compound  space group  case  functional  calculated energy gap [eV]  experiment
Ga2TeS  P-3m1  P-3m1 order with 17% unlike pairs  HSE06+D3  0.65  -
La2Pd2Sn  P4/mbm, #127  on the lattice of U2Pd2Sn  PBEsol  0.00  -
WInOI4  C2/m, #12  -  rev-vdW-DF2  0.00  -
ordered Mg0.2Hg0.8Se0.4Te0.6  I-4m2, #119  -  B3LYP  0.51  -
C14H8Se2  P2_1/c, #14  +2% biaxial strain in the (100) plane  B3PW91  3.63  -
Cu2MnHfS4  I-42m, #121  +1% biaxial strain in the (010) plane  r²SCAN+rVV10  1.59  -
ordered Cd0.25Zn0.75O  P-4m2, #115  -0.75% biaxial strain in the (001) plane  LDA  0.39  Cd0.25Zn0.75O (alloy, P63mc): band gap 2.46 eV (film, near-band-edge luminescence)
Sn2BiNbO6  R3  +4.5% uniaxial strain along [11-20], other dimensions held  LC-ωPBE  7.41  -